GaAlO3 (space group R3m), (0001) in-plane biaxial strain of +0.5%; HSE06@PBE; calculated E_gap 3.65 eV [observed: GaAlO3 (alloy, R-3c): band gap = 6.45 eV (film, XPS energy-loss onset)]
zinc-blende InP (space group F-43m), +1% biaxial strain in the (110) plane; GW (G0W0 from PBE); calculated E_gap 1.12 eV [observed: unstrained InP (sphalerite, F-43m): band gap = 1.3 eV]
Li4HCl3 (space group Pm-3m); PBE+D3(BJ); calculated E_gap 5.15 eV
Ba3PbSe4 (space group Pm-3m); HSE06 hybrid DFT; calculated E_gap 2.12 eV